According to r2SCAN+D3(BJ), trigonal Se in P3221 (-2% biaxial strain in the (11-20) plane) has a calculated VBM–CBM gap of 0.8 eV. Experimentally, unstrained Se (P3121) has a band gap of 1.8 eV (0 K).

At the DFT-PBE level, TiNi2AuZn2 in P4mm (under biaxial strain of -2.4% in the (100) plane) shows an electronic density of states near the Fermi level (within about 0.2 eV) of 0.708 states/eV per atom and an average in-plane stress (tensile positive) of -1.000 GPa.

At the DFT-r2SCAN level, BiRuO3 in P4mm shows a calculated VBM–CBM gap of 0.0 eV.

According to DFT-PBE, monoclinic LiYO2 in P21/c ((001) biaxial strain, ε_∥ = +2.4%, ε_⊥ = 0) has a calculated VBM–CBM gap of 4.0 eV.

At the rVV10 level, In3Ga3N4Sb2 in P3m1 shows an electronic density of states near the Fermi level (within about 0.4 eV) of 0.244 states/eV per atom.

According to PBE0@PBE, TlInS2 in R-3m has a calculated VBM–CBM gap of 1.9 eV. When TlInS2 (layered, C2/c) is measured, the band gap is 2.28 eV (fundamental absorption edge).

According to DFT-PBEsol, a 2D form of ordered W0.5Mo0.5Se2 (uniaxial strain of +2.4% parallel to the shortest primitive vector) has an energy difference ΔE with respect to the unstrained lattice of 5.978 meV per atom and an in-plane uniaxial stress (+ tensile, − compressive) of 2.566 N/m.

At the DFT-HSE06 level, GeSiO4 in Cmmm shows a calculated VBM–CBM gap of 5.1 eV.

At the DFT-PBEsol level, PtGe2 in Pnnm (remark: without LO-TO splitting) shows a highest Γ-point phonon frequency of 249 cm^-1.

According to DFT-PBEsol, Y2NiAlO6 in R-3 (under biaxial strain of -1% in the (0001) plane) has a magnetization M of 0.1 μB/atom.

At the HSE06@PBE level, a 2D form of BiInTe3 (remark: doubtful) shows an ionization energy of 4.6 eV.

At the SevenNet-0 (machine-learned potential) level, Si2GeO6 in C2 shows an enthalpy of formation of -2.4 eV/atom.